Calculated properties

At the DFT-r2SCAN level, platinum monoxide (PtO) (space group P4₂/mmc, tetragonal) shows an elastic constant C33 of 365.1 GPa, an elastic constant C44 of 39.71 GPa, a highest zone-centre vibration of the computed cell of 640.3 cm⁻¹, a Poisson's ratio (Hill average) of 0.404, a longitudinal speed of sound in a polycrystal of 4.470 km/s and a transverse speed of sound in a polycrystal of 1.796 km/s.
According to DFT-r2SCAN, Cs₂H₄Mg (space group I4/mmm, tetragonal) (-2.4% biaxial strain in the (100) plane) has an energy relative to the unstrained cell of 2.680 meV/atom and a mean in-plane stress, positive in tension of -0.969 GPa.
According to SCAN, InNi₆V (space group P4/mmm, tetragonal) has a density of states within about 0.2 eV of the Fermi level of 0.346 states/eV per atom.
According to DFT-r2SCAN, CuP₃Si₂ (space group Imm2, orthorhombic) has a bulk modulus of 106 GPa.
At the DFT-r2SCAN level, ordered Ba₀.₅Ca₀.₅HN (space group I4₁md, tetragonal) shows a volume of 14.7 Å³/atom.
At the PET-OMAD-S (machine-learned potential) level, Mg₂Pd₃Sc (space group P4/mmm, tetragonal) (+1.5% uniaxial strain along [110]) shows a volume of 16.3 Å³/atom.
At the MACE-MPA-0 (machine-learned potential) level, Sr2Au3Ge (space group R-3m) (+0.75% biaxial strain in the (0001) plane) (remark: without LO-TO splitting) shows a highest zone-center phonon frequency of 121 cm-1.
At the DFT-r2SCAN level, pyrochlore lutetium dititanate (at 4.5 GPa) shows a static dielectric constant of 150.0.
According to SevenNet-l3i5 (machine-learned potential), GaRu₂V (space group P4/mmm, tetragonal) has a lowest optical phonon at the zone centre (negative if imaginary) of -50.17 cm⁻¹.
At the PET-OMAD-S (machine-learned potential) level, α-tin(II) sulfide (space group Pnma, orthorhombic) (at 1.5 GPa) shows a bulk modulus of 51 GPa. Measurements on SnS (Pnma) find a bulk modulus of 36.6 GPa (synchrotron powder XRD under pressure).
At the DFT-r2SCAN level, As₃BiTl₄ (space group Amm2, orthorhombic) shows a volume of 33.3 Å³/atom.
According to MACE-MPA-0 (machine-learned potential), TaRuCo (space group P63/mmc) (-1.5% uniaxial strain along [0001]) has an energy relative to the unstrained cell of 3.715 meV/atom and a uniaxial stress, positive in tension of -5.717 GPa.
According to DFT-r2SCAN, Ga₄O₇Sr (space group C2/c, monoclinic) (-0.8% uniaxial strain along [001]) has an energy relative to the unstrained cell of 0.416 meV/atom and a uniaxial stress, positive in tension of -1.170 GPa.
At the evGW0@r2SCAN level, ordered Ga₀.₂Al₀.₈N (space group I4/m, tetragonal) (+0.5% uniaxial strain along [001]) shows a calculated smallest direct gap of 5.701 eV.
According to DFT-r2SCAN, AgAuCs₄Cu₂ (space group Pmm2, orthorhombic) has a volume of 40.5 Å³/atom.
At the DFT-r2SCAN level, In2Ga2AlP5 (space group Imm2) shows a formation energy of -0.49 eV/atom.
According to DFT-r2SCAN, iron(II) carbodiimide (FeCN₂) (space group P6̄m2, hexagonal) (remark: doubtful: the run may have ended in a false, metastable or unconverged electronic or spin state) has a formation energy of 0.02 eV/atom.
According to DFT-r2SCAN, SrRuCoAs2 (space group I-4m2) has a density of states within about 0.2 eV of the Fermi level of 0.379 states/eV per atom, a Drude plasma energy (mean over directions) of 3.189 eV, a Drude plasma energy (in the basal plane) of 3.607 eV, a Drude plasma energy (along c) of 2.116 eV, a resistivity times mean free path, ρλ (mean over directions) of 22.32 10⁻¹⁶ Ω m² and a resistivity times mean free path, ρλ (in the basal plane) of 18.49 10⁻¹⁶ Ω m².
At the PBEsol+DMFT level, F₆NaRh (space group R3̄, rhombohedral) (-2.4% biaxial strain in the (0001) plane) shows a largest lasting moment of a d shell in the paramagnet of 1.677 μB and a largest instantaneous moment of a d shell of 2.037 μB.
At the DFT-r2SCAN level, ordered HgSe₀.₇₅S₀.₂₅ (space group Amm2, orthorhombic) (-1.5% uniaxial strain along [010]) shows a volume of 30.0 Å³/atom.
At the MS-B86bl level, TaTi2AlB (space group P4/mmm) shows a volume of 15.7 Å³/atom.
According to PET-OMat-S (machine-learned potential), Al₃VZr₂ (space group R3̄m, rhombohedral) (-1.2% uniaxial strain along [0001]) (remark: without LO-TO splitting) has a highest zone-center phonon frequency of 443 cm-1.
According to DFT-r2SCAN, Sr2AlFeO6 (space group Fm-3m) (remark: not the ground state) has a net magnetic moment of 0.30 μB/atom.
According to SG4, C₂CsCu (space group P4/mmm, tetragonal) has a volume of 27.9 Å³/atom.
At the DFT-PBEsol level, ordered MgSe₀.₂Te₀.₈ (space group I4̄m2, tetragonal) (on the lattice of Mg5STe4) (remark: without LO-TO splitting) shows a highest zone-center phonon frequency of 295 cm-1.
At the LDA+SOC level, AgPd₂Zr (space group P4/mmm, tetragonal) shows a density of states within about 0.2 eV of the Fermi level of 0.370 states/eV per atom and a mean Fermi velocity of 5.409 10⁵ m/s.
According to DFT-PBEsol, KRhS₂ (space group P3̄m1, trigonal) has a lowest optical phonon at the zone centre (negative if imaginary) of 102.7 cm⁻¹.
According to LAK, Ru4AlGe3 (space group Im-3m) has a volume of 13.9 Å³/atom.
According to DFT-HSE06, CuNTi₂Zr (space group P4/mmm, tetragonal) has a formation energy of -0.81 eV/atom.
According to rVV10, Ti3S2Te4 (space group P3m1) (remark: without LO-TO splitting) has a highest zone-center phonon frequency of 314 cm-1.
According to DFT-PBEsol, Mg₂Ti₃ (space group R3̄m, rhombohedral) (-1.6% biaxial strain in the (0001) plane) (remark: without LO-TO splitting) has a highest zone-center phonon frequency of 311 cm-1.
At the MACE-MPA-0 (machine-learned potential) level, barium aluminum niobate (Ba₂AlNbO₆) (space group Fm3̄m, cubic) (+1% uniaxial strain along [111]) shows a volume of 13.1 Å³/atom.